* hexagonal HfN2Zr(11-20) slab (space group P-6m2, hexagonal), 9.4 Å thick layer: DFT (PBEsol) work function 3.88 eV
* tetragonal CoGePtSi (space group P4mm, tetragonal): DFT (PBE) calculated band gap 0.00 eV
* monoclinic HfO4Zr(010) slab (space group Pc, monoclinic), 10.1 Å thick layer: PBE+rVV10L electron affinity 3.65 eV
* trigonal Ge2SiSn (space group P3m1, trigonal), As dopant on a Ge site (next to 4 Si), site fraction 1/16: HSE03 calculated gap between filled and empty levels 0.000 eV
* tetragonal GeNiPd (space group P4/nmm, tetragonal), neutral Pd vacancy, 24 atoms/cell: DFT (LDA) density of states within about 0.4 eV of the Fermi level 0.267 states/eV per atom
* hcp Pb (space group P63/mmc), (0001) surface, 14.6 Å film: MEAM (force field) surface energy 0.35 J/m²; vs lab value: Pb (Fm-3m): mean surface energy 0.62 J/m² (high temperature, printed temperature unit doubtful)
* fcc Co(111) slab, 10.0 Å thick layer: DFT (PBEsol) (remark: doubtful) density of states within about 0.2 eV of the Fermi level 2.353 states/eV per atom
* hexagonal MoN2Nb(11-20) slab (space group P-6m2, hexagonal), 8.7 Å thick layer: PET-OMAD-S (machine-learned potential) surface energy 2.39 J/m²
* rhombohedral SeSnTeZn (space group R3m, rhombohedral): DFT (PBEsol) lattice constant a 4.067 Å, lattice constant c 20.67 Å, density 6.571 g/cm³, mean distance to the nearest neighbour 2.782 Å, shortest distance between two atoms 2.572 Å
* AlBAs2 (space group P-4m2), Si substituting for B, 25% Si: DFT (PBE) lattice constant a 3.792 Å, lattice constant c 5.450 Å, mean distance from the doped site to its 4 nearest neighbours 2.407 Å, change in volume per atom 5.718 %
* SnZnSe2 (space group R3m), sheet, 1 layer: HSE06@PBE calculated smallest direct gap 2.204 eV
* MoVS4 (space group P-6m2), Cr substituting for V, 1 in 4: DFT (LDA) density of states within about 0.4 eV of the Fermi level 0.338 states/eV per atom, spin polarisation near the Fermi level -8.14 %, net spin moment of the cell 0.451 μB, largest spin moment on one atom 0.394 μB
* Au3Bi (space group Pmmn), (100) surface, 9.3 Å film: PBE+D4 (remark: doubtful: it includes the strain energy of another functional's geometry) surface energy 1.08 J/m²
* FeB-type LaSi(010) slab, 4.0 Å thick layer: PET-OMAD-S (machine-learned potential) surface energy 0.90 J/m²
* trigonal AlGaN2 (space group P3m1, trigonal), Ge dopant on an Al site (site 2 of 2), site fraction 1/8: DFT (r2SCAN) lattice constant a 3.160 Å, lattice constant c 10.24 Å, mean distance from the doped site to its 4 nearest neighbours 1.962 Å, change in volume per atom 1.662 %
* monoclinic Ge6Si5Sn (space group Cm, monoclinic): PET-OMat-S (machine-learned potential) shear modulus (Hill average) 46.76 GPa, Young's modulus (Hill average) 113.5 GPa, Poisson's ratio (Hill average) 0.214, Vickers hardness (empirical estimate) 7.060 GPa, longitudinal speed of sound in a polycrystal 5.553 km/s, transverse speed of sound in a polycrystal 3.350 km/s
* hexagonal NbSe2 (space group P63/mmc, hexagonal), sheet, 4-layer stack: optB88-vdW work function 5.75 eV; vs lab value: NbSe2 (P63/mmc): work function 5.9 eV
* orthorhombic AlBN2 (space group Pmc21, orthorhombic): PBE0 calculated widest gap near the Fermi level 6.227 eV, calculated gap between filled and empty levels 6.227 eV
* hexagonal CMoN2Ti2 (space group P-6m2, hexagonal), S dopant on a N site, site fraction 1/8: DFT (PBE) (remark: doubtful: it includes the strain energy of another functional's geometry) substitution energy 1.57 eV
* orthorhombic Al3Cu2In(110) slab (space group Fmm2, orthorhombic), 6.5 Å thick layer: PBEsol+D3(BJ) calculated band gap 0.00 eV
* L12 TiZn3(111) slab, 8.9 Å thick layer: DFT (LDA) (remark: doubtful: it includes the strain energy of another functional's geometry) surface energy 1.74 J/m²
* Al2InGa3As6 (space group P31m): hybrid DFT (HSE06) calculated band gap 1.28 eV
* AuAl (space group P21/m), (100) surface, 19.1 Å film: DFT (PBE) mean distance to the nearest neighbour 2.609 Å, distance between the film's outermost nuclei 17.68 Å, shortest distance between two atoms 2.583 Å
* TiZrCN (space group P4/mmm): SevenNet-0 (machine-learned potential) bulk modulus 251 GPa